Simulation summary

r²SCAN predicts that LiO in C2/m (-1.2% strain applied along the [010] axis) has a longest distance from O to its first shell of neighbours of 1.515 Å and a mean transverse strain of 0.346 %.
rev-vdW-DF2 predicts that GeSi5 in I-4m2 (-1.6% uniaxial strain along [001]) has a volume of 20.6 Å³ per atom.
DFT-LDA predicts that SnPbCdO2Cl2 in Cm has an electron effective mass of 0.48 electron masses.
r²SCAN predicts that Rb$_{2}$MgZnF$_{6}$ in Fm$\bar{3}$m has a formation energy of -3.20 eV per atom.
mBEEF predicts that Al$_{2}$In in Pmmn has a density of states within about 0.2 eV of the Fermi level of 0.441 states/eV per atom.
Measurements on Cu3V2O8 (P-1) find a volume of 11.98 Å³/atom (diffraction). HSE predicts that Cu$_{3}$V$_{2}$O$_{8}$ in P$\bar{1}$ has a volume of 12.7 Å³ per atom.
r²SCAN predicts that BaSrCaS3 in C2/m has a mean distance from Ba to its 6 nearest neighbours of 3.115 Å and a mean distance from Sr to its 6 nearest neighbours of 3.059 Å.
LDA (VWN) gives Mg2ZrIn in P4/mmm (remark: doubtful) a mean Fermi velocity of 4.065 10⁵ m/s.
HSE predicts that CuAgCdGeS$_{2}$Te$_{2}$ in P1 has a formation energy of -0.37 eV per atom.
DFT-LDA gives Ag4PbSiS6 in Cm a shear modulus (Hill average) of 13.82 GPa, a Young's modulus (Hill average) of 38.55 GPa, a highest zone-centre vibration of the computed cell of 526.8 cm⁻¹, an energy of mixing from Ag2PbS3 and Ag2SiS3 in the Cmc21 structure of 4.581 meV/atom, a Poisson's ratio (Hill average) of 0.395 and a longitudinal speed of sound in a polycrystal of 3.817 km/s.
HSE predicts that Al$_{4}$SbN$_{3}$ in P2$_{1}$ has a density of 3.957 g/cm³, a mean distance to the nearest neighbour of 1.977 Å, a lattice constant a of 6.099 Å, a lattice constant b of 5.489 Å, a lattice constant c of 7.060 Å and a β of the conventional cell of 105.2 °.
r²SCAN predicts that BaCaAg$_{2}$Sn$_{2}$ in Imm2 has a longest distance from Sn to its first shell of neighbours of 3.615 Å.
EAM (force field) gives MgZrNi$_{2}$ in Fm$\bar{3}$m (strained +2.25% in shear between [001] and [110]) an energy relative to the unstrained cell of 1.731 meV/atom and a shear stress of 1.541 GPa.
MACE-MPA-0+D3(BJ) (machine-learned potential) predicts that Sr3PbS in Pm-3m has a highest zone-centre vibration of the computed cell of 242.1 cm⁻¹.
Experiment gives unstrained InSe (rhombohedral, R3m) a smallest direct gap of 1.35 eV. vdW-DF2 predicts that InSe in C2/m (-4.5% strain applied along the [001] axis) (remark: doubtful: the k-points may have missed a band edge, or a crossing of bands) has a calculated smallest direct gap of 0.616 eV.
GGA-PBEsol predicts that BaAg$_{2}$Al in R$\bar{3}$m has an elastic constant C13 of 22.41 GPa, an elastic constant C33 of 66.86 GPa, an elastic constant C44 of 11.01 GPa, a Drude plasma energy (mean over directions) of 5.096 eV, a Drude plasma energy (in the basal plane) of 5.974 eV and a Drude plasma energy (along c) of 2.553 eV.
optB88-vdW predicts that Ga5AlN6 in Cmmm (-2% biaxial strain in the (001) plane) has a calculated band gap of 0.60 eV.
GGA-PBEsol predicts that Nb$_{2}$CSi in Pmn2$_{1}$ has an elastic Debye temperature of 525.9 K.
r²SCAN predicts that ZrTa$_{2}$PdZn$_{2}$ in I4mm has a density of states within about 0.4 eV of the Fermi level of 0.783 states/eV per atom and a highest zone-centre vibration of the computed cell of 225.2 cm⁻¹.
r²SCAN predicts that NaAgS in Cmme has a hole mass (harmonic mean over directions) of 0.785 m_e, a shear modulus (Hill average) of 8.26 GPa, a Young's modulus (Hill average) of 22.80 GPa, a Poisson's ratio (Hill average) of 0.380 and a longitudinal speed of sound in a polycrystal of 3.367 km/s.
r²SCAN gives BaMnGe in P4/nmm (P = 2 GPa) (remark: doubtful: it relaxed to a cell whose proportions differ from the given one's by over 8%) a magnetic moment of 1.32 μB per atom.
optPBE-vdW gives Li$_{2}$PbGeTeS$_{2}$Se in Cm a formation energy of -0.78 eV per atom.
GGA-PBEsol gives BaSrMg4 in Imm2 (on the lattice of BaSrAl4) an electron-phonon coupling constant λ of 0.499 and an electrons' mean free path at 300 K of 3.992 nm.
r²SCAN predicts that GePb$_{2}$Si$_{2}$C$_{4}$Sn in P1 (-0.5% strain applied along the [001] axis) has a volume of 16.1 Å³ per atom.
HSE gives Li2CdI4 in C2/m a volume of 34.8 Å³ per atom.
rMS-RPBEl predicts that InAl$_{3}$N$_{2}$As$_{2}$ in P3m1 (at the lattice parameters of GaAl$_{3}$N$_{2}$As$_{2}$) has a calculated band gap of 0.00 eV.
r2SCAN+D3(BJ) gives AsSeBr in R3m a volume of 25.9 Å³ per atom.
PET-OMat-S (machine-learned potential) predicts that Sc$_{4}$S$_{3}$O$_{3}$ in C2 (remark: without LO-TO splitting) has a highest zone-center phonon of 567 cm⁻¹.
r²SCAN gives La$_{6}$AsP$_{3}$Se$_{2}$ in C2 (biaxially strained by +0.8% in the (100) plane) a density of states within about 0.4 eV of the Fermi level of 0.338 states/eV per atom, an energy relative to the unstrained cell of 1.360 meV/atom and a mean in-plane stress, positive in tension of 0.957 GPa.
GGA-PBEsol gives YPtAu$_{2}$ in P4/mmm a volume of 18.4 Å³ per atom.
GGA-PBEsol gives Ag$_{2}$AlGaS$_{4}$ in I$\bar{4}$ a static dielectric constant of 9.2.
PBEsol+DMFT gives Ta$_{3}$MoN$_{4}$ in P$\bar{6}$m2 a largest lasting moment of a d shell in the paramagnet of 0.110 μB, a largest instantaneous moment of a d shell of 1.663 μB and a mass enhancement of the quasiparticles of 1.056.